DFT results

Within AM05, body-centered cubic niobium is found to have a V/N of 17.4 Å³ per atom. Experimentally, it has a volume of 18.07 Å³/atom (diffraction).